DFT results

When NaCaLaBr6 [P3] (-2.25% biaxial strain in the (11-20) plane) is calculated with r²SCAN, the c-axis lattice parameter is 4.470 Å, the crystal density is 4.524 g/cc, the mean nearest-neighbour (NN) spacing is 3.022 Å, the minimum first-shell coordination distance d_min of Ca is 3.061 Å, the maximum first-shell bond length around calcium is 3.332 Å and the relative change in the (11-20) interplanar spacing is 2.777 %.

When orthorhombic LaLuCo2Si2 [Imma] (+1.2% uniaxial strain along [100]) is calculated with r²SCAN (remark: doubtful: two programs disagree under PBEsol), the c-axis lattice parameter is 14.86 Å and the strain averaged over the two transverse directions is -0.365 %.

We ran HSE06+D3 on trigonal TiP2O6F2 [P-3m1] (remark: doubtful: two programs disagree under rVV10) and found that its c-axis lattice parameter is 6.016 Å.

When tetragonal BaFe2PAs [I4mm] (-1.5% uniaxial strain along [100]) is calculated with r²SCAN, the c-axis lattice parameter is 12.66 Å, the crystal density is 6.377 g/cc, the mean nearest-neighbour (NN) spacing is 2.434 Å, the minimum first-shell coordination distance d_min of As is 2.292 Å, the maximum first-shell bond length around arsenic is 2.305 Å and the strain averaged over the two transverse directions is 0.473 %.

We ran r²SCAN on trigonal NiAuPb2 [P-3m1] (-1.2% biaxial strain in the (10-10) plane) and found that its c-axis lattice parameter is 5.243 Å, its crystal density is 12.86 g/cc, its mean nearest-neighbour (NN) spacing is 2.684 Å, its minimum first-shell coordination distance d_min of Pb is 2.747 Å, its maximum first-shell bond length around lead is 2.934 Å and its relative change in the (10-10) interplanar spacing is 1.415 %.

We ran HSE on trigonal BaCo2F6 [P-31m] (+0.8% uniaxial strain along [11-20]) and found that its c-axis lattice parameter is 5.528 Å, its crystal density is 4.294 g/cc, its mean nearest-neighbour (NN) spacing is 2.114 Å, its minimum first-shell coordination distance d_min of Co is 2.052 Å, its maximum first-shell bond length around cobalt is 2.059 Å and its strain averaged over the two transverse directions is -0.310 %.

When tetragonal ordered K0.5Li0.5InSe2 [I-4] is calculated with r²SCAN (remark: doubtful: two programs disagree under PBEsol), the c-axis lattice parameter is 9.772 Å.

We ran r²SCAN on tetragonal Sr4SbTe2Cl [I4/mmm] (-2.4% biaxial strain in the (100) plane) and found that its c-axis lattice parameter is 13.05 Å, its crystal density is 4.535 g/cc, its mean nearest-neighbour (NN) spacing is 3.217 Å, its minimum first-shell coordination distance d_min of Sr is 3.209 Å, its maximum first-shell bond length around strontium is 3.323 Å and its relative change in the (100) interplanar spacing is 0.651 %.

We ran r²SCAN on tetragonal CaAuZn2Si [I4mm] (-2.4% uniaxial strain along [100]) and found that its c-axis lattice parameter is 11.09 Å, its crystal density is 7.137 g/cc, its mean nearest-neighbour (NN) spacing is 2.596 Å, its minimum first-shell coordination distance d_min of Ca is 3.132 Å, its maximum first-shell bond length around calcium is 3.587 Å and its strain averaged over the two transverse directions is 0.589 %.

When orthorhombic MoAu [Pmmn] is calculated with r²SCAN (remark: doubtful: two programs disagree under PBEsol), the c-axis lattice parameter is 5.997 Å.

We ran r²SCAN on rhombohedral Ba2SrH3O3Br3 [R3] (+2% uniaxial strain along [11-20]) and found that its c-axis lattice parameter is 15.29 Å, its crystal density is 4.241 g/cc, its mean nearest-neighbour (NN) spacing is 1.836 Å, its minimum first-shell coordination distance d_min of O is 0.967 Å, its maximum first-shell bond length around oxygen is 0.967 Å and its strain averaged over the two transverse directions is -0.774 %.

When orthorhombic ordered Cs0.5Li0.5TaO3 [Pmm2] is calculated with GGA-PBEsol (remark: doubtful), the c-axis lattice parameter is 4.139 Å.

We ran r²SCAN on SiGe [P-4m2] (+3% uniaxial strain along [100]) and found that its c-axis lattice parameter is 10.96 Å, its crystal density is 3.849 g/cc, its mean nearest-neighbour (NN) spacing is 2.402 Å, its minimum first-shell coordination distance d_min of Ge is 2.403 Å, its maximum first-shell bond length around germanium is 2.462 Å and its strain averaged over the two transverse directions is -0.557 %.

When rhombohedral MgCN2 [R-3m] (-1% biaxial strain in the (11-20) plane) is calculated with r²SCAN, the c-axis lattice parameter is 13.99 Å, the crystal density is 2.504 g/cc, the mean nearest-neighbour (NN) spacing is 1.459 Å, the minimum first-shell coordination distance d_min of Mg is 2.167 Å, the maximum first-shell bond length around magnesium is 2.185 Å and the relative change in the (11-20) interplanar spacing is 0.699 %. When unstrained MgCN2 (R-3m) is measured, a = 3.273, c = 14.128 Å (powder X-ray diffraction).

We ran r²SCAN on orthorhombic MgN6 [Fddd] (remark: doubtful: two programs disagree under PBEsol) and found that its c-axis lattice parameter is 15.65 Å.

When trigonal Bi2GeSb2Te7 [P-3m1] is calculated with r2SCAN+rVV10 (remark: doubtful: two programs disagree under rVV10), the c-axis lattice parameter is 24.27 Å.

We ran r²SCAN on orthorhombic PdF4 [Fdd2] (remark: doubtful) and found that its c-axis lattice parameter is 5.792 Å. Experimentally, PdF4 (Fdd2) has c = 5.84 Å (296 K, X-ray powder diffraction, on the paper's own axes).

When NiAs-type ScTe [P63/mmc] (+2% uniaxial strain along [1-100]) is calculated with r²SCAN, the c-axis lattice parameter is 6.846 Å, the crystal density is 5.537 g/cc, the mean nearest-neighbour (NN) spacing is 2.954 Å, the minimum first-shell coordination distance d_min of Sc is 2.954 Å, the maximum first-shell bond length around scandium is 2.966 Å and the strain averaged over the two transverse directions is -0.547 %. In experiments on unstrained ScTe (NiAs type, P63/mmc), a = 4.12, c = 6.748 Å. In experiments on unstrained ScTe (hexagonal, P63/mmc), the density is 5.65 g/cm³ (298 K).

We ran r²SCAN on monoclinic CsRbAuF6 [Cm] (+3% biaxial strain in the (010) plane) (remark: doubtful: two programs disagree under PBEsol) and found that its c-axis lattice parameter is 5.064 Å, its minimum first-shell coordination distance d_min of Rb is 2.968 Å and its maximum first-shell bond length around rubidium is 3.253 Å.

When tetragonal InHCl [I4/mmm] (at 6 GPa) is calculated with HSE (remark: doubtful: two programs disagree under PBEsol), the c-axis lattice parameter is 14.97 Å, the mean nearest-neighbour (NN) spacing is 2.024 Å, the minimum first-shell coordination distance d_min of Cl is 2.449 Å and the ΔV/V is -37.93 %.

We ran r²SCAN on BaNi3 [R-3m] (+2% uniaxial strain along [0001]) (remark: doubtful) and found that its c-axis lattice parameter is 16.27 Å, its minimum first-shell coordination distance d_min of Ba is 2.928 Å and its maximum first-shell bond length around barium is 2.928 Å.

We ran r²SCAN on tetragonal W5Mo4 [I4/mmm] (-2% biaxial strain in the (100) plane) and found that its c-axis lattice parameter is 3.098 Å, its crystal density is 15.63 g/cc, its mean nearest-neighbour (NN) spacing is 2.712 Å, its minimum first-shell coordination distance d_min of Mo is 2.711 Å, its maximum first-shell bond length around molybdenum is 2.717 Å and its relative change in the (100) interplanar spacing is 1.455 %.

When tetragonal Mn2As [P4/nmm] (+3% uniaxial strain along [100]) is calculated with r²SCAN, the c-axis lattice parameter is 6.499 Å, the crystal density is 6.450 g/cc, the mean nearest-neighbour (NN) spacing is 2.573 Å, the minimum first-shell coordination distance d_min of Mn is 2.564 Å and the maximum first-shell bond length around manganese is 3.484 Å. In the lab, unstrained Mn2As (Cu2Sb type, P4/nmm) shows a = 3.78, c = 6.25 Å.

When tetragonal TaAu [P4/nmm] (-1.2% uniaxial strain along [100]) is calculated with r²SCAN, the c-axis lattice parameter is 8.555 Å, the crystal density is 17.91 g/cc, the mean nearest-neighbour (NN) spacing is 2.842 Å, the minimum first-shell coordination distance d_min of Au is 2.842 Å, the maximum first-shell bond length around gold is 3.004 Å and the strain averaged over the two transverse directions is 0.367 %.